Calculated properties

| Compound | Space group | Theory | Remark | Calculated band gap [eV] | experiment |
|---|---|---|---|---|---|
| Mg1 O20 V8 | Pm, #6 | r2SCAN+rVV10 | - | 0.0 | - |
| Ca1 Li2 O2 | P3̄m1, #164 | HSE | - | 6.4 | - |
| Mg3 Mo1 N4 | Pmn2₁, #31 | HSE | - | 4.3 | - |
| CuC4NH3I | P-1 | HSE | - | 1.9 | optical gap 2.28 eV (powder, diffuse reflectance) |
| Ga1 Li1 Se4 Zn2 | I4̄2m, #121 | r2SCAN+rVV10 | - | 2.2 | - |
| BeGeN2 | I-42d | HSE | - | 4.5 | BeGeN2 (Pmc21): band gap 4.9 eV (powder, diffuse reflectance) |
| Fe13Pb3 | Pm-3m | r²SCAN | - | 0.0 | - |
| BN | F-43m | HSE | - | 5.8 | band gap 6.1 eV (zinc blende, indirect) |
| Al20 O48 Ru1 Y11 | F222, #22 | r²SCAN | - | 1.1 | - |
| O24 Pt1 Sn11 | Pmmm, #47 | HSE | - | 2.6 | - |
| ordered GaSe₀.₅S₀.₅ | P3m1, #156 | an optimally tuned hybrid with spin-orbit coupling | - | 2.0 | - |
| Hg8Cd3TaTe8S4 | Cm | HSE | - | 0.0 | - |
| SbAsS3 | Pnma | HSE06+D3 | - | 1.7 | SbAsS3 (amorphous): optical gap 1.93 eV (film, 298 K, indirect allowed Tauc fit, as-prepared, optical transmission) |
| BaCuBr3 | Pnma | r2SCAN+rVV10 | - | 2.2 | - |
| ordered CdSn₀.₅Ge₀.₅N₂ | Pmn2₁, #31 | HSE | - | 1.0 | - |
| Ag1 Tb2 Zn1 | P4/mmm, #123 | r2SCAN+rVV10 | 4f levels left out | 0.0 | - |